First-principles data

| formula | symmetry | system | method | remark | result | experiment |
|---|---|---|---|---|---|---|
| MoMnBa2O6 | I4/mmm | - | r²SCAN | not the ground state | volume 13.7 Å³/atom | MoMnBa2O6 (Fm-3m): volume = 13.69 Å³/atom (diffraction) |
| AlScYN3 | P3m1 | - | r²SCAN | - | calculated band gap 0.73 eV | - |
| SnGeS2 | Cm | - | PET-OMat-S (machine-learned potential) | - | bulk modulus 34 GPa | - |
| Mo4Cr2NbHf | P4/mmm | - | PBEsol | doubtful: the average over energy may be far from the value at the Fermi level itself, and can even change the other way | density of states within about 0.2 eV of the Fermi level 0.680 states/eV per atom | - |
| ZrHf3S6Se2 | Cm | ε_biax = +2.4% in the (100) plane | MACE-MPA-0+D3(BJ) (machine-learned potential) | - | energy relative to the unstrained cell 12.31 meV/atom; mean in-plane stress, positive in tension 3.488 GPa | - |
| LiAsO3 | R-3c | - | RPBE | doubtful | hole mass (harmonic mean over directions) 1.495 m_e | - |
| Sn2Ge3Se5 | C2/m | +2% biaxial strain in the (001) plane | PBEsol | - | volume 23.9 Å³/atom | - |
| NbTa3O8 | P4/mmm | - | PBE | - | energy of formation -2.29 eV/atom | - |
| Ga2Ca | R-3m | - | LDA | - | energy of formation -0.39 eV/atom | Ga2Ca (P63/mmc): formation enthalpy = -116 kJ/mol, or -0.402 eV per atom (give or take 0.05, at 298 K, by liquid-gallium solution calorimetry) |
| Al2NiRu | P4/mmm | ε_biax = -2% in the (001) plane | PBEsol | - | strain normal to the (001) plane 1.632 % | - |
| Ta2LuYO8 | C2 | ε_biax = -2.4% in the (001) plane | r²SCAN | - | mean electron mass 1.53 m_e | - |
| Ga2CoMn3V2 | R3m | - | MACE-MPA-0 (machine-learned potential) | - | energy of formation -0.28 eV/atom | - |
| Bi4AgCo | P21/c | - | PBE | - | mean distance from the Bi site to its 4 nearest neighbours 2.907 Å | - |
| Zn3PbSSe2Te | Pm | - | PBE | doubtful | mean electron mass 0.18 m_e | - |
| PbTeO3 | P21/m | +2% [010] uniaxial strain | r²SCAN | - | calculated smallest direct gap 2.773 eV | - |
| Zr2PbCaO6 | P4/mmm | - | SevenNet-0+D3(BJ) (machine-learned potential) | - | lowest optical phonon at the zone centre (negative if imaginary) -203.8 cm⁻¹ | - |
| Sn3Sr2BaO9 | P4/mmm | (001) in-plane biaxial strain of +3%, no out-of-plane cell relaxation | PBEsol | - | mean electron mass 0.14 m_e | - |
| Sb2STe2 | Cm | - | r²SCAN+D3(BJ) | - | hole mass (harmonic mean over directions) 0.209 m_e | - |
| Ru2TiTa | P4/mmm | +1.5% shear deformation between [110] and [001] | r²SCAN | doubtful | density of states within about 0.2 eV of the Fermi level 0.792 states/eV per atom | - |
| Mn5LiO7F | R3m | - | r²SCAN | - | net moment 1.50 μB/atom | - |
| orthorhombic Bi2SiO5 | Cmc21 | +3.6% shear deformation between [001] and [100] | PBE | - | energy relative to the unstrained cell 2.395 meV/atom; shear stress 1.428 GPa | - |
| W3CsO9 | P6/mmm | at 5 GPa | PBEsol | - | change in volume -2.543 % | - |
| Al3ScN4 | Cm | (100) in-plane biaxial strain of +2%, no out-of-plane cell relaxation | r²SCAN | - | hole mass (harmonic mean over directions) 2.612 m_e; energy relative to the unstrained cell 12.26 meV/atom; mean in-plane stress, positive in tension 8.584 GPa | - |
| Cu3Co3MnNb | P-4m2 | - | PBEsol | - | volume 11.7 Å³/atom | - |
| Zn2CdMgO4 | Pm | - | PBE0@PBE | - | calculated smallest direct gap 3.093 eV | - |
| C11b Cr2Al | I4/mmm | - | PBE | - | volume 12.6 Å³/atom | - |
| Nb5Cr4Ni4Ge | I4/mcm | - | PBE | - | largest spin moment on one atom 0.000 μB | - |
| RuSrO2S | P4/mmm | - | WC | doubtful | net moment 0.12 μB/atom | - |
| Al3InP2As2 | Pmm2 | +0.8% [100] uniaxial strain | GLLB-SC | - | hole mass (harmonic mean over directions) 0.307 m_e | - |
| CdBrI | - | two-dimensional (2D) nanosheet | PBEsol | doubtful | electron affinity 3.86 eV | - |
| CrTiN2 | P4/mmm | ε_biax = -2.4% in the (110) plane | optB86b-vdW | - | net moment 0.58 μB/atom | - |
| SiGe | P63/mmc | - | PBE+SOC | doubtful: it includes the strain energy of another functional's geometry | energy relative to the Cm structure 329.5 meV/atom | - |